First-principles data

* cubic Laves phase LuAl2 [Fd-3m]: SevenNet-l3i5 (machine-learned potential) speed of sound (longitudinal, polycrystalline) 4.520 km s⁻¹, transverse wave speed c_T in a polycrystalline solid 2.390 km s⁻¹, Debye temperature Θ_D from the average sound velocity 295.9 K; vs measured: Debye temperature = 384 K (calorimetric, low-temperature heat capacity)
* cubic perovskite barium plumbate: GGA-PBE speed of sound (longitudinal, polycrystalline) 4.746 km s⁻¹, transverse wave speed c_T in a polycrystalline solid 2.744 km s⁻¹, Debye temperature Θ_D from the average sound velocity 356.5 K; vs measured: BaPbO3 (phase not stated): Debye temperature = 166 K (oxygen-deficient, n-type)
* fcc magnesium metal: MACE-MPA-0 (machine-learned potential) speed of sound (longitudinal, polycrystalline) 5.540 km s⁻¹, transverse wave speed c_T in a polycrystalline solid 2.881 km s⁻¹, Debye temperature Θ_D from the average sound velocity 338.0 K; vs measured: Mg (P63/mmc): longitudinal speed of sound = 5.74 km/s, transverse speed of sound = 3 km/s, Debye temperature = 400 K (low-temperature value)
* elpasolite Cs2NaBiF6 [Fm-3m]: PET-OMat-S (machine-learned potential) speed of sound (longitudinal, polycrystalline) 3.199 km s⁻¹, transverse wave speed c_T in a polycrystalline solid 1.767 km s⁻¹, Debye temperature Θ_D from the average sound velocity 214.8 K
* cubic NiAg3 [Pm-3m]: EAM (force field) speed of sound (longitudinal, polycrystalline) 4.155 km s⁻¹, transverse wave speed c_T in a polycrystalline solid 2.019 km s⁻¹, Debye temperature Θ_D from the average sound velocity 268.9 K
* cubic gallium(III) antimonide (GaSb) [F-43m], fixed InSb cell: LDA speed of sound (longitudinal, polycrystalline) 3.341 km s⁻¹, transverse wave speed c_T in a polycrystalline solid 2.290 km s⁻¹, Debye temperature Θ_D from the average sound velocity 229.2 K; vs measured: unstrained GaSb (sphalerite, F-43m): Debye temperature = 267 K (298 K)
* rhombohedral LiPd [R-3m]: WC speed of sound (longitudinal, polycrystalline) 4.443 km s⁻¹, transverse wave speed c_T in a polycrystalline solid 2.231 km s⁻¹, Debye temperature Θ_D from the average sound velocity 312.5 K
* tetragonal MgIn3 [I4/mmm]: LDA speed of sound (longitudinal, polycrystalline) 2.978 km s⁻¹, transverse wave speed c_T in a polycrystalline solid 1.111 km s⁻¹, Debye temperature Θ_D from the average sound velocity 130.9 K
* cubic Co2ZnAs [Fm-3m]: MACE-MPA-0 (machine-learned potential) speed of sound (longitudinal, polycrystalline) 4.924 km s⁻¹, transverse wave speed c_T in a polycrystalline solid 1.875 km s⁻¹, Debye temperature Θ_D from the average sound velocity 275.4 K
* NbMo7 [Im-3m]: MACE-MPA-0 (machine-learned potential) speed of sound (longitudinal, polycrystalline) 6.667 km s⁻¹, transverse wave speed c_T in a polycrystalline solid 3.292 km s⁻¹, Debye temperature Θ_D from the average sound velocity 436.5 K
* hexagonal Co2AgCu [P-6m2]: GGA-PBEsol speed of sound (longitudinal, polycrystalline) 5.158 km s⁻¹, transverse wave speed c_T in a polycrystalline solid 2.591 km s⁻¹, Debye temperature Θ_D from the average sound velocity 373.9 K
* hexagonal ordered Sn0.5Ge0.5 [P63/mmc]: rev-vdW-DF2 (remark: doubtful: it relaxed to a cell whose proportions differ from the given one's by over 8%) speed of sound (longitudinal, polycrystalline) 3.318 km s⁻¹, transverse wave speed c_T in a polycrystalline solid 1.515 km s⁻¹, Debye temperature Θ_D from the average sound velocity 172.5 K
* cubic perovskite strontium hafnium sulfide: MACE-MPA-0 (machine-learned potential) speed of sound (longitudinal, polycrystalline) 5.028 km s⁻¹, transverse wave speed c_T in a polycrystalline solid 2.764 km s⁻¹, Debye temperature Θ_D from the average sound velocity 315.9 K
* cubic ordered Ga0.5Al0.5Ru [Fm-3m]: PET-OMat-S (machine-learned potential) speed of sound (longitudinal, polycrystalline) 5.946 km s⁻¹, transverse wave speed c_T in a polycrystalline solid 3.181 km s⁻¹, Debye temperature Θ_D from the average sound velocity 441.9 K
* skutterudite rhodium triantimonide: SevenNet-0 (machine-learned potential) speed of sound (longitudinal, polycrystalline) 3.912 km s⁻¹, transverse wave speed c_T in a polycrystalline solid 1.661 km s⁻¹, Debye temperature Θ_D from the average sound velocity 189.3 K
* cubic Ni4TiAl3 [Im-3m], fixed Ni4Al3Sn cell: PET-OMat-S (machine-learned potential) speed of sound (longitudinal, polycrystalline) 5.788 km s⁻¹, transverse wave speed c_T in a polycrystalline solid 3.001 km s⁻¹, Debye temperature Θ_D from the average sound velocity 425.4 K